titanium trisulfide [P2_1/m], substitutional tungsten impurity at the titanium site, 1 out of 8 by r2SCAN+D3(BJ) => calculated maximum gap around the Fermi energy 0.233 eV, calculated HOMO-LUMO gap 0.142 eV [experiment: undoped TiS3 (P21/m): band gap 0.9 eV (77 K, photocurrent spectroscopy)]
Cl6LaRb3 [R-3], substitutional hafnium impurity at the lanthanum site, 1 out of 4 by r2SCAN+D3(BJ) => calculated maximum gap around the Fermi energy 4.507 eV, calculated HOMO-LUMO gap 0.882 eV
Cu6NbSe8Ta [I-4m2], substitutional antimony impurity at the selenium site (next to 3 Cu and 1 Ta), 1 out of 16 by DD-r2SCANH => calculated maximum gap around the Fermi energy 1.505 eV, calculated HOMO-LUMO gap 0.000 eV
CaCrF6 [R-3], neutral Ca vacancy, 32-atom cell by HSE (remark: doubtful) => calculated maximum gap around the Fermi energy 1.609 eV
InSb5Te9 [P3m1] by HSE => calculated maximum gap around the Fermi energy 0.302 eV, calculated HOMO-LUMO gap 0.302 eV
Ba2GeO2Te2 [P2_1/m], neutral germanium vacancy, 28 atoms per supercell by HSE => calculated maximum gap around the Fermi energy 1.143 eV, calculated HOMO-LUMO gap 1.143 eV
SeO2 [Pmc21], Pb substituting for Se (site 2 of 2), 6.25% Pb by GW (G0W0 from r2SCAN) => calculated maximum gap around the Fermi energy 2.100 eV, calculated HOMO-LUMO gap 1.946 eV
Bi2Ge3O9 [P6_3/m] by HSE => calculated maximum gap around the Fermi energy 4.678 eV, calculated HOMO-LUMO gap 4.678 eV
LiInRh4O8 [F-43m], neutral F interstitial, 28-atom cell by HSE (remark: doubtful: a missing or small moment may come from starting with too little spin, or none) => calculated maximum gap around the Fermi energy 1.977 eV, calculated HOMO-LUMO gap 0.000 eV
NiRb2S2 [Immm] by HSE => calculated maximum gap around the Fermi energy 2.608 eV, calculated HOMO-LUMO gap 2.608 eV
Fe2O5Zr [Cmcm], neutral antisite zirconium on the iron sublattice, 48 atoms per supercell by GGA-PBEsol (remark: doubtful: the moment doesn't fit the electron count, so bands are partly filled on this k-mesh) => calculated maximum gap around the Fermi energy 0.495 eV, calculated HOMO-LUMO gap 0.000 eV
Cl6Cs2LiRh [P-3m1], neutral oxygen in an interstitial position, 30 atoms per supercell by HSE => calculated maximum gap around the Fermi energy 3.372 eV, calculated HOMO-LUMO gap 3.372 eV
Pb8SSe3Te4 [R-3m], substitutional arsenic impurity at the tellurium site (site 1 of 2), 1 out of 8 by HSE => calculated maximum gap around the Fermi energy 0.746 eV, calculated HOMO-LUMO gap 0.000 eV
Rb2KYF6 [P21/c] by HSE => calculated maximum gap around the Fermi energy 8.506 eV, calculated HOMO-LUMO gap 8.506 eV
O8V3Zn2 [C2/m], neutral antisite vanadium on the zinc sublattice, 26 atoms per supercell by HISS => calculated maximum gap around the Fermi energy 2.259 eV, calculated HOMO-LUMO gap 2.259 eV, total spin magnetic moment of the cell 9 μB, largest single-site spin moment (m_max) 1.246 μB
tristrontium dibismuthide [R-3c], neutral bismuth vacancy, 30 atoms per supercell by HSE => calculated maximum gap around the Fermi energy 0.449 eV, calculated HOMO-LUMO gap 0.000 eV, total spin magnetic moment of the cell 1 μB, largest single-site spin moment (m_max) 0.030 μB
trirutile zinc tantalate by HSE => calculated maximum gap around the Fermi energy 4.506 eV, calculated HOMO-LUMO gap 4.506 eV [experiment: ZnTa2O6 (Pbcn): band gap 4.36 eV]
MgCrO4 [C2/m], neutral O interstitial, 24-atom cell by r²SCAN => calculated maximum gap around the Fermi energy 1.668 eV, calculated HOMO-LUMO gap 1.668 eV
Cd5S2SeTe2 [Cm], neutral Se-on-S antisite (site 1 of 2), 30-atom cell by evGW0@PBEsol => calculated maximum gap around the Fermi energy 0.953 eV, calculated HOMO-LUMO gap 0.953 eV
Si2N2O [Cmc21], Nb substituting for Si, 1 in 16 by HSE => calculated maximum gap around the Fermi energy 2.648 eV, calculated HOMO-LUMO gap 2.124 eV, total spin magnetic moment of the cell 1 μB
Sr2CrTaO6 [I4/m] by GGA-PBEsol (remark: not the ground state) => calculated maximum gap around the Fermi energy 0.740 eV, calculated HOMO-LUMO gap 0.740 eV
tetragonal scheelite BVO [I4_1/a], substitutional zirconium impurity at the bismuth site, 1 out of 4 by GW (G0W0 from r2SCAN) => calculated maximum gap around the Fermi energy 1.981 eV, calculated HOMO-LUMO gap 1.030 eV
H3O2Rb [Cmc2_1] by DD-r2SCANH => calculated maximum gap around the Fermi energy 8.461 eV, calculated HOMO-LUMO gap 8.461 eV
BaGe3Se4 [Pm], neutral selenium vacancy (site 2 of 4), 32 atoms per supercell by HSE => calculated maximum gap around the Fermi energy 0.742 eV, calculated HOMO-LUMO gap 0.278 eV